DFT results

Compound	Space group	Case	Method	Remark	Volume [Å³/atom]	measured
hexagonal La2O3	P-3m1	-	PET-MAD-S 1.6 (machine-learned potential)	-	16.3	La2O3 (Ia-3): volume = 18.62 Å³/atom (diffraction)
Ag2Ba3	R-3, #148	+2% axial strain in the [11-20] direction	GGA-PBEsol	-	39.3	-
Pt9Fe	P-6m2, #187	-	EAM (force field)	-	14.7	-
cubic scandium nitride	-	(001) in-plane biaxial strain of -3%	PET-OMat-S (machine-learned potential)	-	11.0	unstrained ScN (Fm-3m): volume = 11.39 Å³/atom (diffraction)
HfTaC2	P4/mmm	-	DFT-LDA	-	11.3	-
In3Ga2AlN6	Cm	at 12 GPa	rev-vdW-DF2	-	12.7	-
Nb4TaC5	P-6m2, #187	-	GGA-PBEsol	-	11.3	-
Sc2TaNbO8	P2	P2 order with 50% unlike pairs	GGA-PBEsol	-	11.6	-
wurtzite SiGe	P63mc	-2.25% uniaxial strain along [1-100]	PW91	-	21.7	-
In3B5N8	Pmm2, #25	-	rev-vdW-DF2	-	11.6	-
TiAl3O6	R3	+0.75% biaxial strain in the (0001) plane	MACE-MPA-0 (machine-learned potential)	-	9.3	-
TiZrSe4	P-4m2, #115	-	DFT-LDA	-	21.4	TiZrSe4 (P2/m): volume = 23.13 Å³/atom (diffraction)
Co17Er2B3	R-3m, #166	-	GGA-PBE	-	11.8	-
tetragonal cesium lead iodide	-	-	r2SCAN meta-GGA	-	49.5	CsPbI3 (Pnma): volume = 47.46 Å³/atom (295 K, diffraction)
Pt3PdSi4	Pmc21	-1.5% uniaxial strain along [100]	GGA-PBEsol	-	14.8	-
Al3PAsSb	Cm, #8	(001) in-plane biaxial strain of +3%	GGA-PBEsol	-	24.8	-
NbCuAg2O4	P-6m2, #187	-	GGA-PBEsol	-	13.1	-
MoW2Si6	C222, #21	-	GGA-PBEsol	-	13.3	-
Sc3P2	P4/m	-	GGA-PBE	-	19.2	-
HfTiS4	P-3m1	+2.4% uniaxial strain along [0001]	optB88-vdW	-	21.3	-
NbTaO5	P21/m, #11	(001) in-plane biaxial strain of -3%	GGA-PBEsol	-	13.3	-
barium titanate (BaTiO3)	Amm2, #38	(001) in-plane biaxial strain of +2.4%	rigid-ion Morse (force field)	doubtful	13.3	unstrained BaTiO3 (Amm2): volume = 12.85 Å³/atom (diffraction)
PbCdMg2	F-43m, #216	-	revPBE	-	25.9	-
InAlNSb	R3m	-	GGA-PBE	-	22.3	-